HfNiGe2 (Pmn21); r²SCAN (remark: doubtful: it includes the strain energy of another functional's geometry); heat of formation -0.35 eV atom⁻¹
Al6As4SbP (Cm); GGA-PBE; heat of formation -0.44 eV atom⁻¹
HfSn3O8 (Immm); RPBE; heat of formation -1.83 eV atom⁻¹
Na4SiGeS6 (Cm); SevenNet-l3i5 (machine-learned potential); heat of formation -0.93 eV atom⁻¹
WO3 (P4/nmm); GGA-PBEsol; heat of formation -2.21 eV atom⁻¹; vs experiment: WO3 (monoclinic, P21/c): formation enthalpy -842.7 kJ/mol (298 K)
chalcopyrite AgGaS2; GGA-PBE (remark: doubtful: it includes the strain energy of another functional's geometry); heat of formation -0.53 eV atom⁻¹; vs experiment: formation enthalpy -302.8 kJ/mol (298 K, EMF)
B2 RuAl (Pm-3m); LDA (remark: doubtful: it includes the strain energy of another functional's geometry); heat of formation -0.62 eV atom⁻¹; vs experiment: formation enthalpy -109 kJ/mol, or -0.5649 eV/atom (calorimetry)
ZrTi2SnTe8 (P2/m), sheet, 1 layer; PBE+D3(BJ); heat of formation -0.41 eV atom⁻¹
InGaNSb (R3m); PET-MAD-S 1.6 (machine-learned potential); heat of formation 0.02 eV atom⁻¹
RhCuAl4 (I422); PET-MAD-S 1.6 (machine-learned potential); heat of formation -0.43 eV atom⁻¹
AlBCO (P3m1), nanosheet, 1 monolayer; LDA (remark: doubtful: it includes the strain energy of another functional's geometry); heat of formation -1.23 eV atom⁻¹
Zn2SnSiN4 (Pc); PET-OMAD-S+D3(BJ) (machine-learned potential); heat of formation -0.56 eV atom⁻¹